Computed values

Within PET-OMat-S (machine-learned potential), strontium magnesium nitride (SrMg₂N₂) in P3̄m1, #164 is found to have an atomic volume of 14.7 Å^3/atom.
CaSc2Cu3 in P4/mmm was studied in PBEsol, where its atomic volume equals 17.9 Å^3/atom.
cubic NbC ([111] axis strained uniaxially by +2.25%) was studied in BEEF-vdW, where its atomic volume equals 11.4 Å^3/atom. In the lab, unstrained NbC (Fm-3m) shows a volume of 11.16 Å³/atom (diffraction).
intermetallic TaCu₃ in P4/mmm, #123 was studied in HSE06, where its atomic volume equals 13.9 Å^3/atom.
tin oxide (Sn₂O₃) in C2/m, #12 was studied in MACE-MPA-0+D3(BJ) (machine-learned potential), where its atomic volume equals 15.0 Å^3/atom.
Within HISS, strontium copper silicide (SrCuSi) in P6₃/mmc, #194 is found to have an atomic volume of 22.9 Å^3/atom.
Within r²SCAN, intermetallic NbSn₂ in I4/mcm, #140 is found to have an atomic volume of 22.5 Å^3/atom. Experiment gives NbSn2 (Fddd) a volume of 22.19 Å³/atom (diffraction).
Within r²SCAN, Mg₄Se₇O in R3, #146 is found to have an atomic volume of 20.9 Å^3/atom.